Calculated properties

Compound  Space group  measured  Functional  Remark  Result
TiNiCuAl intermetallic  F-43m, cubic  -  PET-OMAD-S (machine-learned potential)  without LO-TO splitting  highest phonon wavenumber at q = 0 (without LO–TO splitting) 305 1/cm
ZnScS₂ (zinc scandium sulfide)  R-3m, rhombohedral  -  r2SCAN  -  volume per atom 18 A^3/atom
Al₃Ga₅C₂O₈  P1, triclinic  -  r2SCAN  -  calculated band gap Eg 3.6 eV
SnGeSeTe  Pmn2₁, orthorhombic  -  r²SCAN+rVV10  -  bulk modulus 27 GPa
Ca3CdF8  Pm-3m  -  r2SCAN  -  mass per unit volume 3.966 g/cm3; mean NN distance 2.354 Å; lattice parameter a 5.440 Å; average distance from Ca to its 8 nearest neighbors 2.357 Å; average distance from Cd to its 8 nearest neighbors 2.353 Å
half-Heusler ZrIrSb  -  a = 6.292 Å (polycrystal, 295 K, X-ray diffraction)  r2SCAN  -  mass per unit volume 10.60 g/cm3; mean NN distance 2.742 Å; lattice parameter a 6.331 Å; mean bond length between the Zr site and its 4 nearest neighbours 2.742 Å
NaRb2TlCl6  R-3  -  PBEsol  -  calculated direct gap Eg,dir 2.161 eV
Cs₂Rb₃AgO₂Te  Pmm2, orthorhombic  -  r2SCAN  -  direction-averaged optical dielectric constant 3.338; polarization-averaged long-wavelength refractive index 1.827